DFT results

Formula & Symmetry & Case & measured & Theory & Result \\
\hline
GaCrO3 & R3c & - & - & r2SCAN+U, averaged at 300 K & mean hole mass 3.02 mₑ \\
Sr$_{5}$Ni$_{2}$Se$_{3}$ & Cmmm & - & - & DFT (r2SCAN) & net moment 0.00 μB per atom \\
CaRuB & P4/nmm & - & - & DFT (PBEsol) & density 4.05 g/cm³; states at Fermi level 0.58 per eV per atom \\
Y$_{2}$IrPtP$_{2}$ & Imm2 & non-spin-polarized & - & DFT (r2SCAN) & energy of formation -1.43 eV per atom \\
indium monosulfide & Cmc2$_{1}$ & - & InS (Pnnm): volume 23.29 Å³/atom (diffraction) & hybrid DFT (HSE06) & volume 29.9 Å³ per atom \\
ordered CuSe$_{0.75}$S$_{0.25}$ & P$\bar{4}$3m & - & - & phonons alone in PBEsol, at 300 K & mean free path of electrons at 300 K 4.6 nm \\
Na2PtCl6 & P21/c & - & - & r2SCAN+rVV10 & density 3.73 g/cm³; energy above competing phases -69 meV/atom; cohesive energy 3.19 eV/atom \\
CaPt$_{2}$O$_{4}$ & P4$_{2}$/mmc & - & - & DFT (r2SCAN) & ratio of the second-greatest to the greatest of the three principal plasma energies 1; mean ε2 of the transitions between bands from 800 to 2500 nm 19.5; mean absorption of a small sphere in water from 700 to 1350 nm 12.7 μm² per μm³; mean absorption of a small sphere in water from 400 to 700 nm 34.6 μm² per μm³ \\